Simulation summary

Within PBE, the (100) surface of HfTiN in Pmn21 (9.4 Å film) (remark: doubtful: it includes the strain energy of another functional's geometry) is found to have a γ_surf of 2.43 J m-2. A (001) thin film of Y2Al3As2 (thickness: approx. 14 Å, indexing: ordered cell, substitution: Bi for outermost As) was studied in PBE, where its density of electronic states g(E) within roughly 0.2 eV on either side of the Fermi level equals 0.350 states/eV per atom. Within PBE+D3(BJ), an arsenic substitutional on selenium (site 2 of 2) in GaSe in P-6m2, #187 (-0.75% biaxial strain in the (0001) plane, 1/16 doping) is found to have a unit-cell parameter a of 3.751 Å, a unit cell dimension c of 15.61 Å, an avg. dopant–NN distance (3 neighbors) of 2.412 Å and a change in cell volume per atom of -2.036 %. Within LDA, the (100) surface of LiSbF2Br2 in Pmn21 (7.8 Å film) is found to have an ionization potential of 6.91 eV. Within LDA, an isolated sheet of TaMoS2Se2 in Cm, #8 (N = 2 layers) (remark: doubtful) is found to have a workfunction of 5.95 eV. As measured, bulk BaSe (NaCl type, Fm-3m) has a smallest direct gap of 3.66 eV (single crystal, 2 K, direct gap at X point). Within PBE0@PBE, the (001) surface of rock-salt BaSe in Fm-3m (13.3 Å film) is found to have a computed direct band gap of 3.523 eV. Within PBEsol, Y3Sc2InN6 in Pmm2 is found to have a unit-cell parameter a of 3.328 Å, a unit cell dimension b of 4.736 Å and a unit cell dimension c of 9.913 Å. Within revPBE, a neutral vacant beryllium site in KBBF (KBe2BO3F2) (pure-element reservoirs, 36-atom supercell) (remark: doubtful: it includes the strain energy of another functional's geometry) is found to have an energy of formation of 9.70 eV. Within PBEsol, monoclinic CoGe in C2/m, #12 is found to have a smallest interatomic separation of 2.351 Å. In the lab, bulk TlInS2 (layered, C2/c) shows a smallest direct gap of 2.58 eV (10 K, absorption and reflection spectroscopy). Within PBEsol, TlInS2-II(11-20) surface in R-3m, #166 (5.8 Å thick film) is found to have a computed direct band gap of 0.835 eV. Within PBE, CoNiO3 in R3c is found to have a maximum atom-resolved spin moment of 0.782 Bohr magnetons and a mixing enthalpy with respect to R-3c Ni2O3 and R-3c Co2O3 of -6.523 meV/atom. A sheet of FePTe3 in C2/m (1 layer) was studied in rev-vdW-DF2 (remark: doubtful: the gap is so narrow that the bands may be crossed or inverted), where its computed bandgap equals 0.06 eV.